{"formula": "Pb3SnS4", "sg": "P4/mmm", "case": "+2.4% biaxial strain in the (110) plane", "xc": "PET-OMat-S (machine-learned potential)", "strain energy [meV/atom]": 11.51, "average in-plane stress (σ_xx + σ_yy)/2 (tensile > 0) [GPa]": 2.720}
{"formula": "NbMoS₄", "case": "sheet", "xc": "DFT-PBEsol", "vacuum work function [eV]": 6.03}
{"formula": "Sc₂InAlN₄", "sg": "R3̄m, rhombohedral", "xc": "DFT-PBE", "remark": "doubtful: it includes the strain energy of another functional's geometry", "ΔH_f [eV/atom]": -1.28}
{"formula": "Ga₅AlAs₆", "sg": "Cm, monoclinic", "xc": "GFN1-xTB (tight binding)", "Debye temperature Θ_D from the average sound velocity [K]": 283.8}
{"formula": "B₂Te₅", "sg": "I4/m, tetragonal", "xc": "DFT (LDA)", "elastic stiffness constant C13 [GPa]": 13.55, "elastic stiffness constant C33 [GPa]": 123.8, "elastic stiffness constant C44 [GPa]": 23.08, "Hill-averaged Poisson ratio": 0.165, "v_L (polycrystal) [km s⁻¹]": 3.305, "polycrystalline transverse sound velocity [km s⁻¹]": 2.094}
{"formula": "Al₂AsSb", "sg": "R3m, rhombohedral", "xc": "DFT-PBE", "lowest optical-branch frequency at the BZ center (negative for an imaginary mode) [cm^-1]": 60.53}
{"formula": "Cu2GaAlO4", "sg": "P2/m", "xc": "DFT-PBEsol", "⟨d⟩ from the Ga site to its 6 NNs [Å]": 1.983}
{"formula": "K₂CdSe₂O₆", "sg": "R3̄m, rhombohedral", "case": "biaxially strained by +0.5% in the (0001) plane", "xc": "DFT-PBE", "static relative permittivity": 11.7}
{"formula": "Ba₂NbSnO₆", "sg": "P4/mmm, tetragonal", "xc": "MACE-MPA-0 (machine-learned potential)", "lowest optical-branch frequency at the BZ center (negative for an imaginary mode) [cm^-1]": 72.45}
{"formula": "Sr₃GaPO₇", "sg": "P6₃mc, hexagonal", "xc": "DFT-PBE", "ΔH_f [eV/atom]": -2.56}
{"formula": "In₃Cu₅O₄", "sg": "Cm, monoclinic", "case": "P = 1.5 GPa", "xc": "DFT-PBE", "remark": "doubtful", "density of states within about 0.4 eV of the Fermi energy [states/eV per atom]": 0.197}
{"formula": "SrMgMn2O5", "sg": "Pmmm", "xc": "DFT-PBE", "remark": "not the ground state; doubtful: it includes the strain energy of another functional's geometry", "ΔH_f [eV/atom]": -1.97}
{"formula": "FeCSe₃", "sg": "R3̄c, rhombohedral", "xc": "revTPSS", "total magnetic moment per atom [μB per atom]": 0.33}
{"formula": "GaTe", "case": "sheet, in the GaSe lattice", "xc": "DFT (LDA)", "calculated lowest direct band-gap energy E_dir [eV]": 2.010}
{"formula": "Zr₃Cu₄Ge₂", "sg": "P6̄2m, hexagonal", "case": "[11̄00] axis strained uniaxially by +2%", "xc": "PET-MAD-S 1.6 (machine-learned potential)", "atomic volume [Å3/atom]": 15.9}
{"formula": "HfTaC2", "sg": "R-3m", "case": "+0.8% uniaxial strain along [1-100]", "xc": "DFT-PBE", "atomic volume [Å3/atom]": 11.9}
{"formula": "TiSi", "sg": "Fm-3m", "xc": "DFT (LDA)", "atomic volume [Å3/atom]": 15.6}
{"formula": "Ag₁₂Sn₃Sb", "sg": "Pmm2, orthorhombic", "xc": "PET-OMat-S (machine-learned potential)", "lowest optical-branch frequency at the BZ center (negative for an imaginary mode) [cm^-1]": 25.27}
{"formula": "Ba₂HgCuO₄", "sg": "P4/mmm, tetragonal", "case": "biaxially strained by +0.8% in the (100) plane", "xc": "PET-OMat-S (machine-learned potential)", "atomic volume [Å3/atom]": 19.2}
{"formula": "HfPtS₂Te₂", "sg": "Pm, monoclinic", "xc": "rev-vdW-DF2", "a-axis length [Å]": 6.189, "lattice parameter b [Å]": 3.761, "lattice parameter c [Å]": 6.193, "calculated density [g/cm³]": 7.983, "mean nearest-neighbour distance [Å]": 2.552, "angle β between the conventional lattice vectors a and c [°]": 90.62}
{"formula": "WNbCN", "sg": "R3m, rhombohedral", "xc": "DFT (LDA)", "remark": "doubtful: it includes the strain energy of another functional's geometry", "ΔH_f [eV/atom]": -0.54}
{"formula": "KTaO₃", "sg": "Pm3̄m, cubic", "case": "under uniaxial strain of -4.5% in the [111] direction, other dimensions fixed", "xc": "DFT-PBEsol", "remark": "doubtful", "directionally averaged hole effective mass (harmonic mean) [m_0]": 1.465}
{"formula": "TaNbAl6", "sg": "Cmmm", "case": "-0.75% biaxial strain in the (010) plane", "xc": "DFT-PBE", "density of states within about 0.2 eV of the Fermi energy [states/eV per atom]": 0.135}
{"formula": "CdMn₃Te₄", "sg": "P3̄m1, trigonal", "case": "[112̄0] axis strained uniaxially by +3%", "xc": "DFT-PBE", "remark": "not the ground state", "atomic volume [Å3/atom]": 24.9}
{"formula": "AlB2-type TiB2", "sg": "P6/mmm", "xc": "DFT-PBEsol", "atomic volume [Å3/atom]": 8.4, "lab value": "volume 8.59 Å³/atom (diffraction)"}
{"formula": "MnTe", "sg": "P6₃/mmc, hexagonal", "xc": "HSEsol", "total magnetic moment per atom [μB per atom]": 0.00}
{"formula": "PtNi₃Pd₂Si₂", "sg": "Pm, monoclinic", "xc": "SevenNet-l3i5 (machine-learned potential)", "lowest optical-branch frequency at the BZ center (negative for an imaginary mode) [cm^-1]": 89.79}
{"formula": "half-Heusler TiPtGe", "xc": "DFT-PBE", "atomic volume [Å3/atom]": 17.9}
{"formula": "Sn3GeO8", "sg": "I-42m", "case": "at 5 GPa", "xc": "DFT-PBEsol", "a-axis length [Å]": 4.923, "lattice parameter c [Å]": 10.49, "calculated density [g/cm³]": 7.275, "mean nearest-neighbour distance [Å]": 1.929, "shortest bond length from Sn to its first coordination sphere [Å]": 2.010, "d_max from Sn to its first coordination shell [Å]": 2.184}
{"formula": "HfZr₃O₈", "sg": "Pmm2, orthorhombic", "xc": "vdW-DF-cx", "remark": "doubtful", "directionally averaged hole effective mass (harmonic mean) [m_0]": 1.559}
{"formula": "PbZn₂SeTe₂", "sg": "Cm, monoclinic", "xc": "DFT (r2SCAN)", "atomic volume [Å3/atom]": 30.8}
{"formula": "hexagonal La₂O₃", "sg": "P3̄m1, trigonal", "xc": "DFT (r2SCAN)", "calculated lowest direct band-gap energy E_dir [eV]": 4.361, "lab value": "La2O3 (C-form, Ia-3): optical gap 5.6 eV (film, onset of strong absorption, UV absorption edge)"}